First-principles data

orthorhombic Ta₆NbVP₈ in Cmm2; r²SCAN; E_form: -1.00 eV atom⁻¹
LiSmSi in P-62m; vdW-DF-cx; volume per atom: 20.7 Å³/atom
orthorhombic BaFeO₄ in Pnma; r2SCAN+U; volume per atom: 15.2 Å³/atom [measured: volume 15.08 Å³/atom (diffraction)]
tetragonal K₂BiPaO₆ in P4/mmm; r²SCAN (remark: the crystal is unstable); reaction energy for O₂ evolution: 0.98 eV per molecule
cubic CeOs₂ in Fd3̄m, (3 1 1) surface plane; r²SCAN; work function: 3.55 eV
reidite (ZrSiO₄) in I4₁/a, Ag interstitial (Agᵢ); the study of a defect (r2SCAN, against HSE06's band edges); defect formation energy for a midgap Fermi level, minimized over the allowed atomic chemical potentials: 7.62 eV; mid-gap formation enthalpy ΔH_f of the Ag interstitial (Δμ_Ag = 0 relative to the element): 7.62 eV
trigonal NaLiCd₂Al₂F₁₂ in P321; r2SCAN+U, scaled to measurement; r²SCAN+U emission energy E_em of Mn²⁺: 2.22 eV
orthorhombic HoErReB₆ in Pbam, (3 1 1) surface plane; r2SCAN+rVV10; γ_surf: 2.83 J/m2